LiRuRhSb (lithium ruthenium rhodium antimonide) in P4/nmm, spin polarisation off; r2SCAN meta-GGA; average volume per atom: 14.4 Å³/atom
HfIrGe in Pnma; DFT (PBE); theoretical band gap: 0.00 eV; vs experiment: band gap 0 eV (a metal, no gap)
BaAgAs (barium silver arsenide) in P6₃/mmc; DD-RSH-CAM with spin-orbit coupling; theoretical DD-RSH-CAM direct–fundamental gap difference Eg,dir − Eg: 0.00 eV
double perovskite MoCrSr₂O₆ in Fm-3m; DFT (PBE); largest atomic magnetic moment: 2.00 Bohr magnetons; magnetisation μ0M: 0.19 T; Fermi-level spin polarization magnitude: 100 %; energy gain of the FM state over the most stable alternative spin configuration: 176 meV per magnetic atom